According to PBEsol, Ba2GaSn (Amm2) has a Poisson's ratio (Hill) of 0.265, a polycrystalline longitudinal sound velocity of 2.985 km/s, a polycrystalline transverse sound velocity of 1.689 km/s and an elastic-constant Debye temperature T<sub>D</sub> of 169.1 K. According to PBEsol, orthorhombic Sr-Ca-Au compound Sr<sub>2</sub>CaAu (Amm2) has a Poisson's ratio (Hill) of 0.277, a polycrystalline longitudinal sound velocity of 2.890 km/s, a polycrystalline transverse sound velocity of 1.604 km/s and an elastic-constant Debye temperature T<sub>D</sub> of 157.9 K. According to PBEsol, tetragonal Co-Pd-Pt compound Co<sub>4</sub>PdPt<sub>3</sub> (I4/mmm) has a Poisson's ratio (Hill) of 0.288, a polycrystalline longitudinal sound velocity of 5.170 km/s, a polycrystalline transverse sound velocity of 2.821 km/s and an elastic-constant Debye temperature T<sub>D</sub> of 399.6 K. According to HSE06, cubic Li-Zr-Cu compound LiZrCu<sub>4</sub> (F-43m) has a Poisson's ratio (Hill) of 0.291, a polycrystalline longitudinal sound velocity of 5.020 km/s, a polycrystalline transverse sound velocity of 2.724 km/s and an elastic-constant Debye temperature T<sub>D</sub> of 373.9 K. At the vdW-DF level, MoNi2 (Fd-3m) shows a Poisson's ratio (Hill) of 0.301, a polycrystalline longitudinal sound velocity of 5.956 km/s, a polycrystalline transverse sound velocity of 3.177 km/s and an elastic-constant Debye temperature T<sub>D</sub> of 452.8 K. At the HSE06 level, PdAu3N (Pm-3m) shows a Poisson's ratio (Hill) of 0.381, a polycrystalline longitudinal sound velocity of 3.646 km/s, a polycrystalline transverse sound velocity of 1.601 km/s and an elastic-constant Debye temperature T<sub>D</sub> of 215.6 K. At the HSE06 level, cubic potassium tin tantalum oxide K<sub>2</sub>SnTaO<sub>6</sub> (Fm-3m) shows a Poisson's ratio (Hill) of 0.261, a polycrystalline longitudinal sound velocity of 7.090 km/s, a polycrystalline transverse sound velocity of 4.032 km/s and an elastic-constant Debye temperature T<sub>D</sub> of 565.5 K. At the r2SCAN level, cubic barium gallium vanadium oxide Ba<sub>2</sub>GaVO<sub>6</sub> (Fm-3m) shows a Poisson's ratio (Hill) of 0.258, a polycrystalline longitudinal sound velocity of 6.772 km/s, a polycrystalline transverse sound velocity of 3.866 km/s and an elastic-constant Debye temperature T<sub>D</sub> of 553.9 K. At the WC level, cubic lutetium orthoniobate (F-43m) shows a Poisson's ratio (Hill) of 0.434, a polycrystalline longitudinal sound velocity of 5.360 km/s, a polycrystalline transverse sound velocity of 1.828 km/s and an elastic-constant Debye temperature T<sub>D</sub> of 197.4 K. At the rev-vdW-DF2 level, cubic Li-Nb-Os-Sn compound LiNbOsSn (F-43m) shows a Poisson's ratio (Hill) of 0.307, a polycrystalline longitudinal sound velocity of 4.992 km/s, a polycrystalline transverse sound velocity of 2.635 km/s and an elastic-constant Debye temperature T<sub>D</sub> of 346.8 K. According to PBEsol, cubic potassium hexafluoroplatinate (Fm-3m) has a Poisson's ratio (Hill) of 0.295, a polycrystalline longitudinal sound velocity of 2.697 km/s, a polycrystalline transverse sound velocity of 1.453 km/s and an elastic-constant Debye temperature T<sub>D</sub> of 192.7 K. According to PBEsol, cubic strontium lutetium selenide SrLu<sub>2</sub>Se<sub>4</sub> (Fd-3m) has a Poisson's ratio (Hill) of 0.444. At the HSE06 level, V6IrAu (Pm-3) shows a Poisson's ratio (Hill) of 0.290, a polycrystalline longitudinal sound velocity of 6.048 km/s, a polycrystalline transverse sound velocity of 3.289 km/s and an elastic-constant Debye temperature T<sub>D</sub> of 457.6 K. According to PBEsol, orthorhombic Au-In-Pd compound AuInPd<sub>2</sub> (Pmm2) has a Poisson's ratio (Hill) of 0.391, a polycrystalline longitudinal sound velocity of 3.926 km/s, a polycrystalline transverse sound velocity of 1.664 km/s and an elastic-constant Debye temperature T<sub>D</sub> of 220.2 K. At the PBEsol level, zinc-blende copper monobromide (at 0.5 GPa) shows a Poisson's ratio (Hill) of 0.399, a polycrystalline longitudinal sound velocity of 3.667 km/s, a polycrystalline transverse sound velocity of 1.503 km/s and an elastic-constant Debye temperature T<sub>D</sub> of 181.7 K. As measured, CuBr (F-43m) at ambient pressure has a longitudinal speed of sound of 3.33 km/s (single crystal, low temperature, resonant Brillouin scattering) and a Debye temperature of 161 K (single crystal, calorimetric, adiabatic calorimetry from 5 K). At the PBEsol level, monoclinic Co-Ni-Fe compound Co<sub>2</sub>NiFe<sub>3</sub> (C2/m) shows a Poisson's ratio (Hill) of 0.357, a polycrystalline longitudinal sound velocity of 5.824 km/s, a polycrystalline transverse sound velocity of 2.747 km/s and an elastic-constant Debye temperature T<sub>D</sub> of 414.7 K. At the PBEsol level, cubic magnesium hexafluorostannate (Fm-3m) shows a Poisson's ratio (Hill) of 0.289, a polycrystalline longitudinal sound velocity of 6.052 km/s, a polycrystalline transverse sound velocity of 3.295 km/s and an elastic-constant Debye temperature T<sub>D</sub> of 439.2 K. At the BEEF-vdW level, cubic Li-Y-Pd-Sn compound LiYPdSn (F-43m) shows a Poisson's ratio (Hill) of 0.290, a polycrystalline longitudinal sound velocity of 4.341 km/s, a polycrystalline transverse sound velocity of 2.361 km/s and an elastic-constant Debye temperature T<sub>D</sub> of 291.7 K. According to PBEsol, orthorhombic strontium palladium germanide Sr<sub>2</sub>PdGe (Amm2) has a Poisson's ratio (Hill) of 0.326, a polycrystalline longitudinal sound velocity of 3.394 km/s, a polycrystalline transverse sound velocity of 1.724 km/s and an elastic-constant Debye temperature T<sub>D</sub> of 189.3 K. According to r2SCAN, cubic Ti-Fe-Co-Al compound TiFeCoAl (F-43m) has a Poisson's ratio (Hill) of 0.210, a polycrystalline longitudinal sound velocity of 7.845 km/s, a polycrystalline transverse sound velocity of 4.751 km/s and an elastic-constant Debye temperature T<sub>D</sub> of 683.8 K. According to PBEsol, cubic Zr-Zn-Sn compound Zr<sub>6</sub>ZnSn (Pm-3) has a Poisson's ratio (Hill) of 0.278, a polycrystalline longitudinal sound velocity of 4.997 km/s, a polycrystalline transverse sound velocity of 2.770 km/s and an elastic-constant Debye temperature T<sub>D</sub> of 334.0 K. At the PBEsol level, cubic gallium orthoniobate (F-43m) shows a Poisson's ratio (Hill) of 0.412, a polycrystalline longitudinal sound velocity of 6.739 km/s, a polycrystalline transverse sound velocity of 2.612 km/s and an elastic-constant Debye temperature T<sub>D</sub> of 301.7 K. At the PBEsol level, cubic La-Ni-In compound LaNi<sub>4</sub>In (F-43m) shows a Poisson's ratio (Hill) of 0.352, a polycrystalline longitudinal sound velocity of 4.641 km/s, a polycrystalline transverse sound velocity of 2.218 km/s and an elastic-constant Debye temperature T<sub>D</sub> of 302.3 K. According to LDA, cubic scandium niobium oxide Sc<sub>3</sub>NbO (Pm-3m) has a Poisson's ratio (Hill) of 0.285, a polycrystalline longitudinal sound velocity of 6.423 km/s, a polycrystalline transverse sound velocity of 3.520 km/s and an elastic-constant Debye temperature T<sub>D</sub> of 461.5 K.